Br6Rb2Th (P2_1/c) by r²SCAN+rVV10 -> net spin moment 0.00 μ_B/atom
Ge2Hf2Os (P4/mbm), element: Ge by a learned potential, harmonic, on a structure that the potential relaxed and DFT didn't -> MLIP-predicted lowest ω_opt(Γ) (< 0 if imaginary) -46 cm^-1, highest Γ-point phonon frequency without LO-TO splitting (machine-learning potential) 296 cm^-1, MLIP-predicted frequency of the softest cell-doubling mode (negative for an unstable mode) 35 cm^-1, MLIP minimum phonon frequency ω_min (negative if imaginary, otherwise 0) -46 cm^-1, upper limit of the phonon spectrum predicted by an ML potential 307 cm^-1
SrAu2GeSe4 (I222) by r²SCAN+rVV10 -> V/N 26.4 Å3/atom
α-N4Si3 (P31c), temperature: 300, bands: hse06, carriers: electrons, doping: 19 by strained cells' stresses (r²SCAN) -> longitudinal modulus C_L as entered in AMSET 433 GPa
cotunnite-type Cl2Sn by DFT-HSE06 -> calculated direct band gap 3.72 eV [measured: band gap = 3.9 eV (300 K, diffuse reflectance)]
Tl3Cu2Se3 (P4mm), wavelength: 633, thickness: 10 by DFT-r2SCAN -> lowest principal plasma energy 1.26 eV, width of the transparency window above the lowest plasmon 0.00 eV, reflectance at 633 nm 41 %, plasmonic FOM (−Re ε/Im ε) at 633 nm 0.00, L* 71, a* value -3
Ba5Nb4O15 (P-3m1) by r²SCAN+rVV10 -> net spin moment 0.00 μ_B/atom
Na2Be(N3)N (P21/c) by DFT-r2SCAN (remark: without LO-TO splitting) -> highest optical phonon frequency at Γ 2165 cm^-1